r²SCAN predicts that LuBO3 (space group R3) has a theoretical density of 6.33 g cm⁻³, a formation energy ΔEcp relative to the most competing phases of 77 meV/atom and a cohesive energy Ec of 7.06 eV/atom. When LuBO3 (phase not stated) is measured, the density is 6.9 g/cm³.

r2SCAN+U predicts that CoLi6F8 (space group Fm-3m) has a total magnetic moment per atom of 0.00 μ_B/atom.

a constant relaxation time in r2SCAN predicts that Si5H3Cl (space group P3) (temperature: 300, doping: 20) has a Seebeck coefficient at 300 K and an electron concentration of 10²⁰ cm⁻³ in the constant relaxation time approximation of -212 μV/K and a constant-relaxation-time thermoelectric power for 10²⁰ holes/cm³ at 300 K of 165 μV/K.

HSE06 gives ZrNCl (space group R-3m) a calculated smallest valence-to-conduction band separation at the same k-point of 3.18 eV. When it is measured, the smallest direct gap is 3.4 eV (at an unstated temperature, by optical absorption).